First-principles data

rSCAN predicts that Co4N in Pm-3m (+1% uniaxial strain along [111]) has a near-Fermi-level density of states (DOS, window half-width ≈ 0.2 eV) of 0.921 states/eV per atom, a spin polarisation of the electronic states near the Fermi level of -78.31 % and a maximum local spin moment of 2.078 μ_B. In experiments on Co4N (Pm-3m), the ordered moment is 1.43 μB (film, for Co, 300 K, XMCD).

HSE03 predicts that rhombohedral Nb2ZrC2 in R-3m (with the lattice vectors of TaNb2C2) has a calculated bandgap of 0.00 eV.

WC gives cubic GaAlV6 in Pm-3 (remark: doubtful: it includes the strain energy of another functional's geometry) a formation energy of -0.16 eV atom⁻¹.

r²SCAN predicts that fluorite CaF2 (uniaxial [110] strain of -2%) has a calculated min. direct gap of 8.299 eV. Experimentally, unstrained CaF2 (fluorite, Fm-3m) has a smallest direct gap of 11.7 eV (single crystal, Γ15-Γ1 interband transition, above exciton peak, reflection spectra).

LDA predicts that monoclinic GaInPoSe2 in Cc has a calculated min. direct gap of 0.984 eV.

r²SCAN+rVV10 predicts that cubic ZrAg3NaSe4 in P-43m has a mean atomic volume of 27.3 Å³ per atom.

PET-OMAD-S (machine-learned potential) gives tetragonal InPd2Ti in P4/mmm a mean atomic volume of 16.4 Å³ per atom.

PBE0 predicts that SnS in Cmc21 (at 1 GPa) has a calculated min. direct gap of 2.059 eV. Measurements on SnS (α, orthorhombic) at ambient pressure find a smallest direct gap of 1.3 eV.

LDA gives CaF2-type NiSi2 (+2.25% biaxial (110) strain at constant perpendicular cell length) a near-Fermi-level density of states (DOS, window half-width ≈ 0.2 eV) of 0.309 states/eV per atom, an average electron speed at the Fermi level of 6.818 10⁵ m/s, a strain energy per atom of 14.12 meV/atom and a mean in-plane stress σ_∥ (positive = tensile) of 7.398 GPa.

M11-L gives Pt4S7Te in R3m a hole eff. mass (directional harmonic avg.) of 1.229 m_e.

optB88-vdW gives trigonal Bi2STeBr2 in P3m1 (with the lattice vectors of Bi2STeCl2) a calculated bandgap of 1.00 eV.

GFN1-xTB (tight binding) predicts that monoclinic B4N2AsP in Pm (1.5 GPa) (remark: without LO-TO splitting) has a maximum zone-center phonon frequency (no LO-TO splitting) of 976 cm^-1.

EAM (force field) gives TaW5Mo2 in I4/mmm a lowest q = 0 optical phonon frequency ν_opt (minus sign if imaginary) of 118.6 cm^-1.

LDA predicts that Ti in P6/mmm (+0.75% uniaxial strain along [0001]) has a near-Fermi-level density of states (DOS, window half-width ≈ 0.2 eV) of 1.047 states/eV per atom, an average electron speed at the Fermi level of 2.278 10⁵ m/s, a strain energy per atom of 0.591 meV/atom and an axial stress under uniaxial loading (tensile positive) of 1.711 GPa.

LDA gives rhombohedral Ti2VSe6 in R-3 a near-Fermi-level density of states (DOS, window half-width ≈ 0.2 eV) of 0.595 states/eV per atom, a spin polarisation of the electronic states near the Fermi level of 44.98 % and a maximum local spin moment of 0.863 μ_B.

HSE06 predicts that rhombohedral Ga3ZnZr2 in R-3m has a near-Fermi-level density of states (DOS, window half-width ≈ 0.2 eV) of 0.411 states/eV per atom.

r²SCAN+D3(BJ) gives tetragonal AuLiCs2F6 in I4/mmm (+4.5% shear, axes [110] and [001]) a static ε_r of 10.4.

r²SCAN+D3(BJ) gives orthorhombic ZrZn2O4 in Imma an electron effective mass of 0.36 m_e.

PET-OMAD-S (machine-learned potential) gives rhombohedral LiYSTe in R-3m a mean atomic volume of 24.2 Å³ per atom.

PET-OMAD-S (machine-learned potential) predicts that rhombohedral NiIr4Si2 in R-3m (ε_biax = +1.5% in the (0001) plane) has a lowest q = 0 optical phonon frequency ν_opt (minus sign if imaginary) of 96.68 cm^-1.

SevenNet-l3i5 (machine-learned potential) predicts that orthorhombic Cu2GeS2Te in Imm2 (uniaxial [010] strain of +1%) has a strain energy per atom of 0.429 meV/atom and an axial stress under uniaxial loading (tensile positive) of 0.642 GPa.

HSE06 predicts that tetragonal Sn3AgEu in I4mm has a mean atomic volume of 28.0 Å³ per atom.

r²SCAN gives orthorhombic Cu2Ru4MoW in Amm2 a near-Fermi-level density of states (DOS, window half-width ≈ 0.2 eV) of 0.884 states/eV per atom.

PBEsol gives tetragonal SnPt5Sb in P4/mmm a formation energy of -0.31 eV atom⁻¹.